* rhombohedral PbSiAs$_{2}$ (R3m): PBE+D3(BJ) DOS within ~0.2 eV of E$_{F}$ 0.145 states/eV per atom
* monoclinic BNT (C2/m): PBE calculated minimum direct energy gap 2.881 eV; vs experimental value: Bi0.5Na0.5TiO3 (rhombohedral perovskite, R3c): band gap 3.3 eV
* In3Al2BN6 (P3m1): PET-OMAD-S (machine-learned potential) volume per atom 12.2 Å³ per atom
* orthorhombic HfZrNb$_{2}$O$_{8}$ (Pmm2), +0.5% biaxial strain parallel to (001): PET-MAD-S 1.6 (machine-learned potential) volume per atom 10.9 Å³ per atom
* hexagonal CuNi$_{3}$In$_{2}$ (P-6m2), -0.5% biaxial strain parallel to (0001): SevenNet-l3i5 (machine-learned potential) strain energy per atom 0.574 meV per atom, average in-plane stress (tensile positive) -1.156 GPa
* VNb2CN2 (C2): PET-MAD-S 1.6 (machine-learned potential) volume per atom 10.4 Å³ per atom
* hexagonal WMoS$_{4}$ (P-6m2), (0001) biaxial strain, ε$_{∥}$ = +3%, ε$_{⊥}$ = 0: optB88-vdW electron band mass 0.63 m_0
* orthorhombic TiAlNb$_{5}$Ru$_{7}$ (Amm2), +3% [010] uniaxial strain: PBE strain energy per atom 9.446 meV per atom, uniaxial stress (tension positive) 6.089 GPa